Computed values

A15 V₃Ge in Pm-3n
functional: PET-OMat-S (machine-learned potential)
volume: 14 Å³/atom
experimental value: volume = 13.69 Å³/atom (diffraction)

TlGeI3 in R3m
functional: LDA
volume: 38 Å³/atom

intermetallic Fe₉PtNi₂ in P4/mmm
functional: PBE
volume: 12 Å³/atom

InGa4Al3N8 in Cm, +3% uniaxial strain along [001]
functional: PBE
volume: 12 Å³/atom

intermetallic Li₂SrGa₂ in I4/mmm, +2% biaxial strain in the (001) plane
functional: PBEsol
volume: 22 Å³/atom

rhenium manganese indium carbide Re₃Mn₃In₂C₂ in P-4m2, -1.5% biaxial strain in the (001) plane
functional: PBEsol
remark: not the ground state
volume: 13 Å³/atom

ordered ZnS₀.₅Se₀.₅ in P3m1
functional: PBE
volume: 22 Å³/atom

ordered WSe₁.₅S₀.₅ in Cm, -1.5% biaxial strain in the (100) plane
functional: GFN1-xTB (tight binding)
volume: 18 Å³/atom

strontium zirconium tin oxide Sr₂ZrSnO₆ in I4/m, +2% biaxial strain in the (110) plane
functional: PBEsol
volume: 14 Å³/atom

barium chromium arsenide BaCr₂As₂ in I4/mmm
functional: optB88-vdW
volume: 22 Å³/atom

ordered HgSe₀.₅Te₀.₅ in P3m1
functional: LDA
volume: 31 Å³/atom

Heusler TiCo2Mn in Fm-3m
functional: optB88-vdW
volume: 12 Å³/atom

MoRu in P-6m2, -3.6% biaxial strain in the (0001) plane
functional: PBE
volume: 14 Å³/atom

scandium tantalum oxide Sc₃TaO₇ in C222₁, +0.8% biaxial strain in the (010) plane
functional: PBEsol
volume: 12 Å³/atom

Ca1 O3 Sb1 in Pm-3m
functional: PBEsol
volume: 14 Å³/atom

ordered Ge₀.₂₅Si₀.₇₅O₂ in P321, P321 order with 12% unlike pairs
functional: r²SCAN
volume: 16 Å³/atom

Ga2 Si1 Te1 in P3m1, +2% biaxial strain in the (0001) plane
functional: PBE+D3(BJ)
volume: 27 Å³/atom

BC8 C
functional: PET-MAD-S 1.6 (machine-learned potential)
volume: 6 Å³/atom
experimental value: C (Fd-3m): volume = 5.67 Å³/atom (303 K, diffraction)

NiPd3Ge4 in Pm
functional: MACE-MPA-0 (machine-learned potential)
volume: 16 Å³/atom

As5 In6 P1 in P3m1
functional: GFN1-xTB (tight binding)
volume: 28 Å³/atom

Hf1 S3 Te1 W1 in P3m1, at 0.5 GPa
functional: r²SCAN+D3(BJ)
volume: 22 Å³/atom

Zr2NbO6 in P-3m1, +3% biaxial strain in the (0001) plane
functional: PBE
volume: 11 Å³/atom

Hf4 S2 Se8 Ti1 in P3m1
functional: r²SCAN+D3(BJ)
volume: 24 Å³/atom

gallium indium nitride GaIn₂N₃ in P3m1
functional: CHGNet 0.3.0+D3(BJ) (machine-learned potential)
volume: 14 Å³/atom